DFT results

[LDA] scheelite-type NaO4I (space group I4_1/a, no. 88): calculated lowest direct band-gap energy E_dir = 1.244 eV
[HSE] indium nitride (space group P4_2/mnm, no. 136), under biaxial strain of -1.5% in the (001) plane, other dimensions fixed: calculated lowest direct band-gap energy E_dir = 0.961 eV, strain energy = 6.728 meV atom⁻¹, average in-plane normal stress (+ tensile, − compressive) = -4.335 GPa [measured: unstrained InN (P63mc): band gap = 0.7 eV (approximate)]
[HISS] C14H8Se2 (space group Pbca, no. 61), pressurized to 2 GPa: calculated lowest direct band-gap energy E_dir = 3.287 eV, hole effective mass mh* harmonically averaged over directions = 1.109 m₀
[r²SCAN] RbZn2Cl5 (space group C2): calculated lowest direct band-gap energy E_dir = 4.862 eV
[GW (G0W0 from r²SCAN)] chalcopyrite magnesium silicon arsenide, [100]–[001] shear strain: +2.25%: calculated lowest direct band-gap energy E_dir = 1.855 eV, median optical excitation energy = 4.927 eV [measured: unstrained MgSiAs2 (I-42d): band gap = 1.83 eV]
[r²SCAN] Ba2Ti2SnO8 (space group C2/m): calculated lowest direct band-gap energy E_dir = 3.163 eV
[HSE] B-Ta2O5 (space group C2/c): calculated lowest direct band-gap energy E_dir = 4.853 eV, hole effective mass mh* harmonically averaged over directions = 3.590 m₀ [measured: Ta2O5 (Amm2): band gap = 4.0 eV (powder, diffuse reflectance)]
[GW (G0W0 from HSE06)] chalcopyrite ZnSiAs2 (space group I-42d), -2.4% biaxial strain in the (110) plane: calculated lowest direct band-gap energy E_dir = 1.577 eV [measured: unstrained ZnSiAs2 (chalcopyrite, I-42d): smallest direct gap = 2.13 eV (300 K, A transition, pseudodirect material)]
[HSE] MgSn4S2Te3 (space group I4/mmm, no. 139): calculated lowest direct band-gap energy E_dir = 0.513 eV
[HSE] ScAgOSe (space group P4/nmm): calculated lowest direct band-gap energy E_dir = 2.128 eV
[HSE03] Cd4SSe3 (space group P3m1): calculated lowest direct band-gap energy E_dir = 1.481 eV
[TASK] Al2InAs3 (space group Cmc2_1, no. 36): calculated lowest direct band-gap energy E_dir = 2.469 eV
[CAM-B3LYP] Tl2GeClBr5 (space group I4mm, no. 107): calculated lowest direct band-gap energy E_dir = 4.683 eV
[GGA-PBEsol] CdInPS (space group R3m, no. 160): calculated lowest direct band-gap energy E_dir = 0.656 eV
[evGW0@r²SCAN] W2CrSe4Te2 (space group P3m1), at 4 GPa: calculated lowest direct band-gap energy E_dir = 0.889 eV
[HSE] Cu2HgGeS2Te2 (space group C2, no. 5): calculated lowest direct band-gap energy E_dir = 0.655 eV
[HSE] BaTa2As2O11 (space group R-3m, no. 166): calculated lowest direct band-gap energy E_dir = 4.317 eV
[DD-r²SCANH] Lu2ScAlO6 (space group C2/m, no. 12): calculated lowest direct band-gap energy E_dir = 6.626 eV
[HSE] low quartz (silica): calculated lowest direct band-gap energy E_dir = 8.033 eV [measured: SiO2 (P42/mnm): optical gap = 8.75 eV (single crystal, 290 K, optical absorption threshold)]
[HSE] Pb6S2SeTe3 (space group C2/m, no. 12): calculated lowest direct band-gap energy E_dir = 1.037 eV
[HSE06+D3(BJ)] TeSe2 (space group C2): calculated lowest direct band-gap energy E_dir = 1.090 eV, Hill shear modulus = 19.44 GPa, Hill-averaged Young's modulus = 47.72 GPa, VRH Poisson's ratio = 0.227
[r²SCAN+D3(BJ)] Sn3Se3S2Te (space group Cm, no. 8): calculated lowest direct band-gap energy E_dir = 1.075 eV
[HSE] Mg2SbAs3 (space group Cmc2_1, no. 36), pressurized to 1 GPa: calculated lowest direct band-gap energy E_dir = 1.423 eV
[HSE06+D3(BJ)] CH8N4O4Te (space group P-1, no. 2), under biaxial strain of +1% in the (100) plane: calculated lowest direct band-gap energy E_dir = 4.574 eV, hole effective mass mh* harmonically averaged over directions = 2.516 m₀